{"formula": "Ni3 O6 U1", "sg": "I4/mmm", "xc": "r2SCAN+U", "formation energy per atom [eV atom⁻¹]": -1.98}
{"formula": "α-quartz-type beryllium difluoride", "xc": "the RPA on formation and cohesion (on r2SCAN's orbitals)", "RPA atomization energy per atom [eV atom⁻¹]": 5.02, "RPA formation energy [eV atom⁻¹]": -3.48, "experiment": "formation enthalpy -1027 kJ/mol (298 K, Kubaschewski thermochemical tables); BeF2 (phase not stated): cohesive energy 5.187 eV per atom"}
{"formula": "SrHo2O4", "sg": "Pnma", "xc": "HSE06", "remark": "4f levels left out", "computed direct band gap [eV]": 5.30}
{"formula": "Mn2 N1 Ni2", "sg": "I4/mmm", "xc": "PBE", "magnetic moment per atom [μB/atom]": 0.00}
{"formula": "CsSrF3 (cesium strontium trifluoride)", "sg": "Pm-3m", "xc": "r²SCAN", "formation energy per atom [eV atom⁻¹]": -3.67}
{"formula": "Ca1 Hf2 O6 Sn1", "sg": "Pmn21", "xc": "PBE", "crystal density [g/cc]": 7.48, "decomposition energy ΔE_d (compound minus competing phases) [meV/atom]": 69, "cohesive energy per atom [eV atom⁻¹]": 6.56}
{"formula": "C2 Eu1 Mg1 O6", "sg": "R32", "xc": "r²SCAN", "computed direct band gap [eV]": 1.23}
{"formula": "O13 Sb6", "sg": "Cm", "xc": "r²SCAN", "crystal density [g/cc]": 5.56, "decomposition energy ΔE_d (compound minus competing phases) [meV/atom]": 31, "cohesive energy per atom [eV atom⁻¹]": 4.18}